Simulation summary

iron(III) titanate (Fe2TiO5) in Cmc21, orthorhombic, uniaxial [100] strain of +3% / PBE / calculated minimum vertical band gap 0.674 eV; vs observed: unstrained Fe2TiO5 (alloy, Cmcm): smallest direct gap = 2.16 eV (diffuse reflectance)